DFT results

Within r²SCAN, TiNbSiC (P-6m2) is found to have a density of states within about 0.2 eV of the Fermi level of 0.524 states/eV per atom.
beryllium sulfide (BeS) (#136) was studied in HSE, where its calculated smallest direct gap equals 5.013 eV.
ordered Hf0.2Zr0.8 (#71) was studied in r²SCAN, where its shear modulus (Hill average) equals 54.36 GPa, its Young's modulus (Hill average) equals 137.4 GPa, its Poisson's ratio (Hill average) equals 0.264, its longitudinal speed of sound in a polycrystal equals 4.639 km/s, its transverse speed of sound in a polycrystal equals 2.627 km/s and its elastic Debye temperature equals 306.2 K.
Within r2SCAN+rVV10, TiNi3 (Pm-3m) (on the lattice of TiRh3) is found to have a density of states within about 0.2 eV of the Fermi level of 0.713 states/eV per atom, a mean Fermi velocity of 1.438 10⁵ m/s and a largest spin moment on one atom of 0.000 μB.
1T-SnS2 was studied in DFT-LDA, where its volume equals 21.7 Å³ per atom.
Within PET-OMat-S (machine-learned potential), CaPtGeSi2 (#107) is found to have an elastic constant C44 of 33.98 GPa, a Poisson's ratio (Hill average) of 0.360, a longitudinal speed of sound in a polycrystal of 4.492 km/s, a transverse speed of sound in a polycrystal of 2.102 km/s and an elastic Debye temperature of 265.0 K.
Within r²SCAN, In4N3P (Pm) is found to have a volume of 17.8 Å³ per atom.
intermetallic Pd3In (#221) was studied in r²SCAN, where its volume equals 16.0 Å³ per atom.
Ba2Mg3Ge (R-3m) was studied in GGA-PBEsol (remark: without LO-TO splitting), where its top optical phonon equals 275 cm⁻¹.
Within r²SCAN, Sn7Ge6PbSi2 (#6) is found to have a volume of 28.7 Å³ per atom.
ordered Ba0.5Ca1.5La (#123) was studied in mBEEF, where its density of states within about 0.4 eV of the Fermi level equals 1.395 states/eV per atom.
Within r²SCAN, 4H-SiC (P63mc) (+4.5% shear strain between [0001] and [1-100]) is found to have an energy relative to the unstrained cell of 11.21 meV/atom and a shear stress of 7.704 GPa.
ordered Cd0.875Hg0.125Se (#156) was studied in TM (remark: doubtful: it includes the strain energy of another functional's geometry), where its energy of formation equals -0.47 eV per atom.
Within DFT-LDA, magnesium zinc cadmium oxide (Mg4ZnCdO6) (#12) is found to have a calculated band gap of 2.67 eV.
Within HSE, RuAl2 (Fddd) is found to have a volume of 13.6 Å³ per atom.
Within PET-OMAD-S (machine-learned potential), Sr2OTe (#129) is found to have a shear modulus (Hill average) of 17.52 GPa, a Young's modulus (Hill average) of 46.56 GPa, an elastic constant C11 of 68.95 GPa, an elastic constant C12 of 63.20 GPa, an elastic constant C13 of 14.37 GPa and an elastic constant C33 of 89.71 GPa.
Within HSE, Zn6SeSTe4 (#23) is found to have a calculated band gap of 1.20 eV.
beryllium cadmium selenide (BeCdSe2) (#26) was studied in r²SCAN, where its lowest optical phonon at the zone centre (negative if imaginary) equals 44.09 cm⁻¹, its mean lattice thermal conductivity at 300 K equals 8.651 W/(m K) and its mean lattice thermal conductivity at 300 K with a single isotope of each element equals 8.948 W/(m K).
vanadium oxide (VO) (#166) was studied in vdW-DF2, where its density of states within about 0.2 eV of the Fermi level equals 0.827 states/eV per atom and its mean Fermi velocity equals 3.980 10⁵ m/s.
Within r²SCAN, lithium rhodium selenide (LiRhSe2) (#166) is found to have an onset of strong absorption (10 per μm) of 1.315 eV, a reflectance at 589 nm of 42.96 %, a refractive index at 589 nm of 3.724, an extinction coefficient at 589 nm of 1.948, a refractive index at 193 nm of 2.146 and an extinction coefficient at 193 nm of 1.777.
Sr4Sb2O (#107) was studied in PBEsol+D3 (remark: doubtful), where its bulk modulus equals 48 GPa.
silver hafnium phosphide (Ag2HfP2) (#164) was studied in PET-MAD-S 1.6 (machine-learned potential) (remark: without LO-TO splitting), where its top optical phonon equals 304 cm⁻¹.
CsSrIrH6 (F-43m) was studied in PET-OMat-S+D3(BJ) (machine-learned potential), where its energy of formation equals -0.48 eV per atom.
Within PBEsol+SOC, manganese cobalt boride (MnCoB) (#46) is found to have a net moment of 0.96 μB per atom.
Within HSEsol, Ti2HgIBr3 (Cm) is found to have a calculated band gap of 0.58 eV.
Within GGA-PBEsol, half-Heusler VCoSn (#216) is found to have a volume of 15.7 Å³ per atom.
Within PET-OMAD-S (machine-learned potential), In2BP3 (#119) is found to have a lowest optical phonon at the zone centre (negative if imaginary) of 53.69 cm⁻¹, a mean lattice thermal conductivity at 300 K of 13.64 W/(m K), a lattice thermal conductivity across the c axis at 300 K of 15.78 W/(m K) and a mean lattice thermal conductivity at 300 K with a single isotope of each element of 13.73 W/(m K).
SnPtS3Te (#156) was studied in r2SCAN+D3(BJ) (remark: without LO-TO splitting), where its top optical phonon equals 335 cm⁻¹.
Within DFT-LDA, palladium selenide (PdSe2) (#14) (remark: doubtful: it relaxed to a cell whose proportions differ from the given one's by over 8%) is found to have a volume of 19.6 Å³ per atom. Experimentally, PdSe2 (Pbca) has a volume of 21.20 Å³/atom (diffraction).
Within GGA-PBEsol, francium silver copper selenide (FrAgCu2Se2) (#12) (remark: without LO-TO splitting) is found to have a top optical phonon of 332 cm⁻¹.
FrLiHgTeSe (#20) was studied in GGA-PBEsol (remark: doubtful), where its static permittivity equals 14.1.
intermetallic ZrRuFePb (#216) was studied in HSE (remark: doubtful), where its calculated smallest direct gap equals 0.989 eV.